Simulation summary

According to r²SCAN, SrTiPb2O6 (P4mm) has a volume of 14.2 Å³/atom.

At the r²SCAN+D3(BJ) level, CTe₂ (P4₂/mnm) shows a volume of 36.4 Å³/atom.

According to r²SCAN, Ba₂CuPt₃Sn₄ (P4̄m2) (+3% uniaxial strain parallel to [001]) has a volume of 24.3 Å³/atom.

At the rVV10 level, C16H11IO (P1) shows a volume of 10.8 Å³/atom.

According to GGA-PBEsol, Na2MnSnTe4 (P-4) has a volume of 34.5 Å³/atom.

At the r²SCAN level, CoGe₂V (P4/nmm) shows a volume of 13.4 Å³/atom.

At the WC level, AuFe (R3̄m) (ferromagnetically ordered) shows a volume of 14.9 Å³/atom.

At the HSE06 level, IrRu₇W₂ (P3m1) shows a volume of 13.8 Å³/atom.

At the r²SCAN level, AlMnPt₂ (Cmmm) (remark: not the ground state) shows a volume of 14.6 Å³/atom.

According to GGA-PBEsol, LaAgSeSO8 (P3m1) (-1.2% biaxial strain in the (0001) plane) has a volume of 15.4 Å³/atom.

According to SCAN+rVV10, H₄V (Cccm) has a volume of 5.4 Å³/atom.

At the LDA level, HfSSe (P6₃mc) shows a volume of 22.4 Å³/atom.

According to rMS-RPBEl, YFeNi4 (F-43m) has a volume of 13.4 Å³/atom.

At the HSE06 level, As₃BiSe₆ (P2₁/m) (-1.5% biaxial strain parallel to (001)) shows a volume of 27.0 Å³/atom.

According to r²SCAN, Au2AgCu2In (P-6m2) has a volume of 16.2 Å³/atom.

At the r²SCAN level, CoV₂ (I4/mcm) shows a volume of 12.4 Å³/atom.

According to GFN1-xTB (tight binding), AsB₇N₃P₃ (Imm2) (P = 8 GPa) has a volume of 9.1 Å³/atom.

At the SevenNet-0 (machine-learned potential) level, F₂HK (R3̄m) shows a volume of 17.9 Å³/atom. When F2HK (I4/mcm) is measured, the volume is 13.68 Å³/atom (diffraction).

At the optB88-vdW level, BaTlO3 (Pm-3m) shows a volume of 16.8 Å³/atom.

According to optPBE-vdW, C₃Te₂ (Cmce) (P = 2 GPa) has a volume of 22.6 Å³/atom.

At the optPBE-vdW level, As₆Cu₆Hf₂Ta (P3̄1m) shows a volume of 17.4 Å³/atom.

At the r²SCAN+D3(BJ) level, C₆H₆IP (P2₁/m) (-2.4% uniaxial strain parallel to [010]) shows a volume of 13.1 Å³/atom.

According to r²SCAN, ordered In₀.₃₇₅Ga₀.₅Al₀.₁₂₅As (Pm) (+1% biaxial strain parallel to (010)) has a volume of 25.2 Å³/atom.

At the WC level, CrLiSe₂ (P3̄m1) shows a volume of 17.9 Å³/atom.

At the MACE-MPA-0 (machine-learned potential) level, CoCu (Cmmm) (P = 2 GPa) shows a volume of 11.4 Å³/atom.

According to r²SCAN+D3(BJ), Nb2MoWS6Se2 (P1) (-2% biaxial strain in the (001) plane) has a volume of 18.5 Å³/atom.

At the r²SCAN level, La₄Pd₃Rh (P1̄) (-1% biaxial strain parallel to (001)) shows a volume of 25.0 Å³/atom.

At the GGA-PBEsol level, rocksalt GaTe (Fm3̄m) shows a volume of 24.4 Å³/atom. Experimentally, GaTe (C2/m) has a volume of 29.94 Å³/atom (diffraction).

According to MACE-MPA-0 (machine-learned potential), Al₄CaMg (F4̄3m) has a volume of 20.1 Å³/atom.

At the GGA-PBEsol level, C₄H₄As₈ (P2₁/c) (P = 4 GPa) (remark: doubtful: it relaxed to a cell whose proportions differ from the given one's by over 8%) shows a volume of 14.6 Å³/atom.

At the PET-OMAD-S+D3(BJ) (machine-learned potential) level, GaB3N4 (Imm2) (at 6 GPa) shows a volume of 9.1 Å³/atom.

At the r²SCAN+rVV10 level, NbSe₃Te₃Ti₂ (P3m1) shows a volume of 24.6 Å³/atom.